lead niobium sulfide (PbNbS₃) (No. 7) by DFT-PBEsol → V/N 22 Å³/atom
gallium tantalum oxide (GaTaO₃) (No. 148) by DFT (r2SCAN) → V/N 16 Å³/atom
Nb₃Cs₂O₅F₇ (No. 15) by r2SCAN+rVV10 → V/N 17 Å³/atom
cesium strontium sulfide (Cs₂Sr₈S₉) (No. 166) by DFT (r2SCAN) → V/N 30 Å³/atom
calcium yttrium silicide (Ca₃Y₇Si₆) (No. 189) by DFT (r2SCAN) → V/N 26 Å³/atom
calcium beryllium nitride (CaBe₂N₂) (No. 140) by DFT-PBE → V/N 11 Å³/atom; vs observed: volume 10.64 Å³/atom (diffraction)
calcium palladium antimonide (Ca₅Pd₃Sb₂) (No. 11), nonmagnetic calculation by r2SCAN+rVV10 → V/N 24 Å³/atom
Ta₂NiEuBa₂O₉ (No. 156) by r2SCAN+U → V/N 13 Å³/atom
MgV3Ni2B4 (Pmmm) by DFT-PBE → V/N 10 Å³/atom
HfNbB4 (P6/mmm) by DFT (r2SCAN) → V/N 10 Å³/atom
intermetallic LaRhZn₂ (No. 63) by DFT-PBE → V/N 20 Å³/atom
NiAlO₆H₆ (No. 1) by r2SCAN+U+rVV10 → V/N 7 Å³/atom
B19 IrMo (No. 51) by DFT (r2SCAN) → V/N 15 Å³/atom; vs observed: volume 14.64 Å³/atom (diffraction)
cesium copper bromide (Cs₃Cu₂Br₅) (No. 11) by DFT (LDA) → V/N 33 Å³/atom; vs observed: Cs3Cu2Br5 (Pnma): volume 35.68 Å³/atom (diffraction)
samarium manganite (No. 185) by r2SCAN+U → V/N 13 Å³/atom; vs observed: SmMnO3 (Pnma): volume 11.73 Å³/atom (diffraction)
D022 titanium trialuminide by DFT (r2SCAN) → V/N 16 Å³/atom